* AgCuZnSiSe4 in I-4: HSE06 calculated lowest direct bandgap 1.890 eV
* Heusler SnFe2Ti: r²SCAN (remark: doubtful: the run may have ended in a false, metastable or unconverged electronic or spin state) density 8.601 g/cm3, mean distance to the closest neighbouring atom 2.594 angstrom, unit-cell edge length a 5.990 angstrom, Fe-site bond length averaged over the 8 nearest neighbours 2.594 angstrom; vs experiment: a = 6.068 Å (diffraction)